DFT results

| Crystal | Space group | System | lab value | Method | Remark | Result |
|---|---|---|---|---|---|---|
| Pb2HfTiO6 | P4mm | - | - | MACE-MPA-0 (machine-learned potential) | without LO-TO splitting | highest phonon wavenumber at q = 0 (without LO–TO splitting) 720 1/cm |
| rhombohedral Y₄LaN₅ | #166 | +1% biaxial strain in the (0001) plane | - | PET-MAD-S 1.6 (machine-learned potential) | without LO-TO splitting | highest phonon wavenumber at q = 0 (without LO–TO splitting) 541 1/cm |
| orthorhombic Sn₂Cu₂AuPd | #42 | - | - | GGA-PBE | - | cell length a 5.657 angstrom; lattice parameter b 5.662 angstrom; unit-cell parameter c 13.44 angstrom; mass density 10.30 g/cm^3; mean NN distance 2.696 angstrom |
| orthorhombic Al₅GaP₆ | #25 | on the lattice of GaAl5As6 | - | r2SCAN meta-GGA | - | lowest zone-centre optic mode frequency (negative when imaginary) 90.00 1/cm; mean clamped-ion dielectric constant 7.937; n_∞ (orientational average) 2.817 |
| hexagonal Co₃Nb₃Ge₂Si | #189 | - | - | DFT-LDA | - | average DOS within approximately ±0.2 eV of the Fermi level 0.937 states/eV per atom; spin polarization P close to the Fermi level -4.19 %; largest on-site spin moment 0.158 Bohr magnetons |
| hexagonal MoWS₂Se₂ | #187 | - | - | GGA-PBE | doubtful: it includes the strain energy of another functional's geometry | ΔE_f -0.73 eV/atom |
| WMo3S8 | Pmm2 | +3% biaxial strain in the (010) plane | - | r2SCAN+rVV10 | - | volume 18.9 Å3/atom |
| AlBNSb | P-6m2 | - | - | PET-MAD-S 1.6+D3(BJ) (machine-learned potential) | without LO-TO splitting | highest phonon wavenumber at q = 0 (without LO–TO splitting) 953 1/cm |
| monoclinic hafnium(IV) silicate | #5 | - | HfSiO4 (I41/amd): volume 10.73 Å³/atom (diffraction) | DFT-LDA | - | volume 22.2 Å3/atom |
| rhombohedral In₂PAs | #160 | - | - | PET-OMat-S (machine-learned potential) | - | lowest zone-centre optic mode frequency (negative when imaginary) 47.54 1/cm |
| tetragonal RuTiPb₂O₆ | #123 | - | - | MACE-MPA-0 (machine-learned potential) | - | elastic constant C44 66.90 GPa; Poisson's ratio ν_H in the Hill approximation 0.332; aggregate compressional wave velocity V_P 5.548 km/s; speed of sound (shear waves, polycrystal) 2.780 km/s; Debye temperature Θ_D from the average sound velocity 398.4 K |
| tetragonal hafnium zirconate | #119 | - | Hf0.5Zr0.5O2 (alloy): static permittivity 61 (10 nm film, 1 kHz, zero bias, oxygen-deficient (0.1 s ozone dose), mixed orthorhombic/tetragonal, small-signal capacitance) | GGA-PBEsol | - | low-frequency dielectric constant 14.1 |
| tetragonal AlNiCuTi | #99 | - | - | GGA-PBEsol | without LO-TO splitting | highest phonon wavenumber at q = 0 (without LO–TO splitting) 306 1/cm |
| orthorhombic CoIrRuTa | #47 | +1.6% uniaxial strain along [100], other dimensions held | - | WC | - | computed E_g 0.00 eV |
| CaF2 | Fm-3m | - | static permittivity 6.7 (fluorite, at 640 kHz) | r2SCAN meta-GGA | - | low-frequency dielectric constant 7.2 |
| Heusler GaMnCo₂ | - | - | - | GGA-PBEsol | - | volume 11.2 Å3/atom |